N2SeTi2 [No. 164]; DFT (r2SCAN); formation enthalpy: -1.5 eV atom⁻¹
AlMgZn [No. 74]; AM05; formation enthalpy: 0.0 eV atom⁻¹
Mo3Sb2Ti3 [No. 155]; rVV10; formation enthalpy: -0.2 eV atom⁻¹
CdPbF6 [R-3]; DFT (PBEsol); formation enthalpy: -1.8 eV atom⁻¹
AsBiSb2Y4 [No. 65]; DFT (PBEsol); formation enthalpy: -1.2 eV atom⁻¹
KRbS4Sc2 [No. 187]; DFT (PBEsol); formation enthalpy: -1.8 eV atom⁻¹
MgNaP [No. 166]; r²SCAN+rVV10 (remark: doubtful: it includes the strain energy of another functional's geometry); formation enthalpy: -0.7 eV atom⁻¹
N3P3Rb2 [No. 69]; DFT (PBEsol); formation enthalpy: 0.1 eV atom⁻¹
AlGe3Ni4 [No. 229]; DFT (r2SCAN); formation enthalpy: -0.1 eV atom⁻¹
CaCl2Cs2I2 [No. 139]; DFT (LDA) (remark: doubtful: it includes the strain energy of another functional's geometry); formation enthalpy: -2.0 eV atom⁻¹
MgNa2S4Si [No. 121]; r²SCAN+D4; formation enthalpy: -1.3 eV atom⁻¹
B2MoNb [No. 38]; RPA@r²SCAN; formation enthalpy: -0.7 eV atom⁻¹
AuFRaTe [No. 129]; DFT (r2SCAN); formation enthalpy: -2.0 eV atom⁻¹
HfSiO4 [P4/nbm]; DFT (PBEsol) (remark: doubtful: two programs disagree under PBEsol); formation enthalpy: -3.1 eV atom⁻¹ [observed: HfSiO4 (I41/amd): formation enthalpy -2050 kJ/mol (powder, 298 K, drop solution calorimetry)]
Ca6HfS8 [No. 225]; DFT (r2SCAN); formation enthalpy: -2.4 eV atom⁻¹
rock-salt OSr [No. 225]; DFT (PBEsol) (remark: doubtful: it includes the strain energy of another functional's geometry); formation enthalpy: -2.8 eV atom⁻¹ [observed: formation enthalpy -592 kJ/mol (298 K)]